Calculated properties

Crystal & Space group & Case & Method & Remark & Result & experiment \\
\hline
ordered SnZnS1.5Se0.5 & P3m1, trigonal & - & SCAN & - & computed direct band gap 1.256 eV & - \\
ordered MgSn0.5Ge0.5Se3 & R3, rhombohedral & - & vdW-DF-cx & - & density of states within about 0.2 eV of the Fermi energy 0.141 states/eV per atom & - \\
CaMgPd2Ge2 & P-3m1, trigonal & - & WC & - & computed bandgap 0.00 eV & - \\
CaB2Se4 & Cccm & - & HSE06 & doubtful & harmonic mean of the directional hole effective masses 0.503 mₑ & - \\
LiAlI4 & I-4, tetragonal & -1.5% equibiaxial strain in (100), other strain components zero & PBEsol & - & lowest optical phonon frequency at Γ (imaginary shown as negative) 30.13 cm-1 & - \\
Mg2PtSn & P63/mmc & - & r²SCAN-L & - & density of states within about 0.2 eV of the Fermi energy 0.210 states/eV per atom & - \\
BaAu2Ga2 & I4/mmm, tetragonal & - & PBEsol & - & ΔH_f -0.58 eV per atom & - \\
CoIrSi4 & R-3m, rhombohedral & - & PBEsol & without LO-TO splitting & highest-frequency Γ mode without LO–TO splitting 361 cm-1 & - \\
FeCo4 & I4/m, tetragonal & - & HSE06 & - & density of states within about 0.2 eV of the Fermi energy 0.306 states/eV per atom; spin polarisation near the Fermi level -29.54 %; max. atomic spin moment m_s 3.420 Bohr magnetons & - \\
Sr2TiSnO6 & I4/m, tetragonal & - & PBEsol+U+D3(BJ)-ATM & - & highest Γ-point phonon frequency of the simulation cell 801.0 cm-1 & - \\
V2AlC MAX phase & - & -1.5% equibiaxial strain in (11-20) & TM & - & volume per atom 11.5 Å³/atom & - \\
ZrSn3S3Se5 & P3m1, trigonal & - & r²SCAN+rVV10 & - & volume per atom 25.0 Å³/atom & - \\
Ti2NiSi & P4/mmm, tetragonal & - & HSE06 & - & ΔH_f -0.50 eV per atom & - \\
PdCu4 & I4/m, tetragonal & +0.75% uniaxial deformation along [001] & r2SCAN & - & volume per atom 12.2 Å³/atom & unstrained PdCu4 (P42/m): volume = 12.44 Å³/atom (diffraction) \\
Ag2CuAuSb2 & P-4m2, tetragonal & - & TPSS & - & density of states within about 0.4 eV of the Fermi energy 0.300 states/eV per atom & - \\
Ti2PtSi2 & C2/m, monoclinic & - & PET-MAD-S 1.6 (machine-learned potential) & - & volume per atom 14.9 Å³/atom & - \\